Calculated properties

DFT-LDA predicts that Ba2ZnCuP2 in No. 187 has a volume per atom of 22.5 Å3/atom. r2SCAN meta-GGA predicts that Na2LiSb in No. 194 has a volume per atom of 25.7 Å3/atom. GFN1-xTB (tight binding) predicts that 8H-SiC in No. 186 (P = 5 GPa) has a volume per atom of 11.0 Å3/atom. In experiments on SiC (8-layer polytype, P63mc) at ambient pressure, the volume is 10.34 Å³/atom (diffraction). PET-MAD-S 1.6 (machine-learned potential) predicts that BaZnO2 in No. 152 has a volume per atom of 16.8 Å3/atom. Experimentally, BaZnO2 (P3121) has a volume of 17.00 Å³/atom (diffraction). r2SCAN meta-GGA gives L10 NiPt a volume per atom of 13.1 Å3/atom. AK13 predicts that Rb4Pt2S2TeSe in No. 8 (remark: doubtful) has a direction-averaged hole mass m_h (harmonic mean) of 1.790 m_e. PET-OMAD-S+D3(BJ) (machine-learned potential) gives SrTl2O2 in No. 166 a volume per atom of 19.3 Å3/atom. WC predicts that BaSrMg3O5 in Imm2 (remark: doubtful: it includes the strain energy of another functional's geometry) has an alloy formation enthalpy from the Immm parent compounds Sr2Mg3O5 and Ba2Mg3O5 of 9.963 meV/atom.